Simulation summary

[GGA-PBE] CaCdZnSb2 (P3m1, #156), biaxially strained by +2% in the (0001) plane: volume = 28.7 Å³ per atom
[rigid-ion Morse (force field)] Ba3ZrTi2O9 (P4/mmm, #123), biaxially strained by -1.2% in the (001) plane: volume = 13.3 Å³ per atom
[GGA-PBEsol] InGa2ScN4 (P3m1, #156): volume = 13.1 Å³ per atom
[GGA-PBEsol] GeSi3O8 (C2), -1.6% uniaxial strain along [010]: volume = 14.3 Å³ per atom
[MACE-MPA-0 (machine-learned potential)] RuNiAl2 (Fm-3m): volume = 12.8 Å³ per atom
[EAM (force field)] WTaAg2 (Imm2, #44), P = 6 GPa: volume = 16.8 Å³ per atom
[CHGNet 0.3.0 (machine-learned potential)] GaSb3SeTe5 (Imm2, #44): volume = 31.1 Å³ per atom
[PET-OMat-S (machine-learned potential)] Ba3Al2Sn2 (Immm, #71), biaxially strained by +1.6% in the (001) plane: volume = 37.2 Å³ per atom [experiment: unstrained Ba3Al2Sn2 (Immm): volume = 35.41 Å³/atom (diffraction)]
[GGA-PBE] Na2KS3 (Amm2, #38), uniaxially strained by +2.25% along [100]: volume = 26.2 Å³ per atom
[LDA] monoclinic ZrO2 (P21/c), -2% uniaxial strain along [001]: volume = 11.2 Å³ per atom [experiment: unstrained ZrO2 (P21/c): volume = 11.88 Å³/atom (diffraction)]
[bond-order (force field)] wurtzite CdTe (P6_3mc, #186): volume = 34.1 Å³ per atom [experiment: CdTe (F-43m): volume = 34.01 Å³/atom (diffraction)]
[GGA-PBEsol] α-Ti (P63/mmc): volume = 16.7 Å³ per atom [experiment: volume = 17.64 Å³/atom (diffraction)]
[GGA-PBEsol] Ga2AlN3 (Cm, #8), biaxially strained by +0.75% in the (001) plane: volume = 11.2 Å³ per atom
[PET-OMAD-S (machine-learned potential)] Hf2ZrTiN4 (P2/m, #10): volume = 11.0 Å³ per atom
[PET-MAD-S 1.6 (machine-learned potential)] K2TaNbO6 (P4/mmm, #123): volume = 12.8 Å³ per atom
[GGA-PBEsol] RbCuVN2 (P-4m2, #115): volume = 15.8 Å³ per atom
[revTPSS] SnSi2O6 (C2), -2.4% biaxial strain in the (001) plane: volume = 13.8 Å³ per atom
[r²SCAN] AlB2As3 (Cmc2_1, #36), P = 16 GPa: volume = 14.6 Å³ per atom
[PET-OMAD-S (machine-learned potential)] Hf3TiN4 (Pm-3m, #221), biaxially strained by +1.5% in the (001) plane: volume = 11.2 Å³ per atom
[RPBE] TaNbC2 (P4/mmm): volume = 11.4 Å³ per atom
[PET-OMat-S (machine-learned potential)] CoPtPdNi (Pm, #6), biaxially strained by +0.5% in the (001) plane: volume = 13.3 Å³ per atom
[PBE+D3(BJ)] In6TeSSe4 (Cm, #8), biaxially strained by -1.2% in the (001) plane: volume = 26.4 Å³ per atom
[PBE+D3(BJ)] WSe3 (P4/ncc, #130), biaxially strained by -3% in the (001) plane: volume = 27.4 Å³ per atom
[SevenNet-0+D3(BJ) (machine-learned potential)] Pb2Zn5STe6 (R3m, #160): volume = 30.8 Å³ per atom
[GGA-PBEsol] rhombohedral KNbO3, P = 2 GPa: volume = 12.7 Å³ per atom [experiment: KNbO3 (P4mm) at ambient pressure: volume = 12.98 Å³/atom (diffraction)]
[r²SCAN+D3(BJ)] InS (P6_3/mmc, #194): volume = 26.5 Å³ per atom [experiment: InS (Pnnm): volume = 23.29 Å³/atom (diffraction)]
[SevenNet-l3i5 (machine-learned potential)] Eu3In2O5F2 (I4/mmm): volume = 15.9 Å³ per atom
[r²SCAN] Ti6AlSiC4 (P-6m2, #187): volume = 12.3 Å³ per atom
[GGA-PBEsol] Mg2PdZn (P4/mmm, #123), uniaxially strained by -3% along [110]: volume = 16.2 Å³ per atom
[PET-OMat-S (machine-learned potential)] AuGaSeTe (I212121): volume = 28.4 Å³ per atom
[LDA] ZrGe2SiO8 (Cmmm, #65): volume = 9.6 Å³ per atom
[MACE-MPA-0 (machine-learned potential)] rutile-type MgF2: volume = 11.4 Å³ per atom [experiment: volume = 10.73 Å³/atom (diffraction)]